Al2SiO5 (Pnnm): theory against experiment

### Longitudinal speed of sound
| source | value | notes |
|---|---|---|
| r2SCAN | 9.58 km/s | calculated |
| lab | 9.668 km/s | andalusite, single crystal, 298 K, Hill average from single-crystal elastic constants, Brillouin scattering |
| lab | 9.76 km/s | Voigt average of Brillouin elastic constants of Vaughan and Weidner |

### Debye temperature
| source | value | notes |
|---|---|---|
| r2SCAN | 836 K | calculated |
| lab | 855 K | calorimetric, low-temperature heat capacity |
| lab | 838 K | single crystal, from elastic constants, mean sound speed from measured single-crystal elastic constants |

### Bulk modulus
| source | value | notes |
|---|---|---|
| r2SCAN | 159 GPa | calculated |
| r2SCAN+rVV10 | 162 GPa | calculated |
| the RPA on the bulk modulus (on r2SCAN's orbitals) | 154 GPa | calculated |
| HSE06 | 157 GPa | calculated |
| lab | 159 GPa | andalusite |

### Static dielectric constant
| source | value | notes |
|---|---|---|
| r2SCAN | 7 | calculated |
| PBEsol | 7.248 | calculated |
| lab | 8.28 | andalusite |

### Shear modulus
| source | value | notes |
|---|---|---|
| HSE06 | 97 GPa | calculated |
| r2SCAN | 98 GPa | calculated |
| r2SCAN+rVV10 | 98 GPa | calculated |
| lab | 100.4 GPa | andalusite, single crystal, Voigt average from single-crystal constants, Brillouin scattering |
| lab | 99.1 GPa | andalusite, 298 K, Voigt-Reuss-Hill average |
| lab | 99.01 GPa | andalusite, single crystal, 298 K, Hill average from single-crystal elastic constants, Brillouin scattering |
| lab | 97.7 GPa | andalusite, single crystal, Reuss average of single-crystal stiffnesses, Brillouin scattering |

### Formation energy
| source | value | notes |
|---|---|---|
| r2SCAN+D3(BJ) | -3.231 eV/atom | calculated |
| SevenNet-0 (machine-learned potential) | -2.974 eV/atom | calculated |
| SevenNet-0+D3(BJ) (machine-learned potential) | -3.022 eV/atom | calculated |
| PBE | -2.951 eV/atom | calculated |
| PBEsol | -3.052 eV/atom | calculated |
| r2SCAN+rVV10 | -3.247 eV/atom | calculated |
| HSE06 | -3.073 eV/atom | calculated |
| the RPA on formation and cohesion (on r2SCAN's orbitals) | -3.28 eV/atom | calculated |
| MACE-MPA-0 (machine-learned potential) | -3.11 eV/atom | calculated |
| r2SCAN+D4 | -3.243 eV/atom | calculated |
| r2SCAN | -3.205 eV/atom | calculated |
| lab | -2591.3 kJ/mol, or -3.3571 eV/atom | formation enthalpy, andalusite, 298 K |
| lab | -2590 kJ/mol, or -3.3559 eV/atom | formation enthalpy, andalusite, 298 K |
| lab | -2592 kJ/mol, or -3.358 eV/atom | formation enthalpy, 298 K, NIST-JANAF thermochemical tables |
| lab | -2590.3 kJ/mol, or -3.3558 eV/atom | formation enthalpy, andalusite, 298 K |

### Mean speed of sound
| source | value | notes |
|---|---|---|
| r2SCAN | 6.19 km/s | calculated |
| lab | 6.204 km/s | measured elastic constants |

### Poisson's ratio
| source | value | notes |
|---|---|---|
| r2SCAN | 0.24 | calculated |
| lab | 0.246 | andalusite, single crystal, 298 K, Hill average from single-crystal elastic constants, Brillouin scattering |

### Band gap
| source | value | notes |
|---|---|---|
| PW91 | 5.00 eV | calculated |
| optPBE-vdW | 4.98 eV | calculated |
| vdW-DF2 | 4.97 eV | calculated |
| HSE06 | 6.83 eV | calculated |
| mBJ | 7.12 eV | calculated |
| r2SCAN+rVV10 | 5.55 eV | calculated |
| LAK | 5.52 eV | calculated |
| GW (G0W0@HSE06) | 8.20 eV | calculated |
| r2SCAN | 5.67 eV | calculated |
| GW (G0W0@r2SCAN) | 8.40 eV | calculated |
| evGW0 | 8.74 eV | calculated |
| DD-r2SCANH | 9.12 eV | calculated |
| PBE | 4.84 eV | calculated |
| PBEsol | 4.87 eV | calculated |
| lab | 9.2 eV | andalusite, 300 K, normal-incidence specular reflectance |

### Transverse speed of sound
| source | value | notes |
|---|---|---|
| r2SCAN | 5.58 km/s | calculated |
| lab | 5.572 km/s | andalusite, single crystal, Reuss average from single-crystal constants, Brillouin scattering |